First-principles data

Formula  Method  Volume [A^3/atom]  experiment
Ba-122 (BaFe₂As₂)  MS2  19  volume 20.43 Å³/atom (293 K, diffraction)
hcp Pd  PBEsol  15  Pd (Fm-3m): volume 14.75 Å³/atom (diffraction)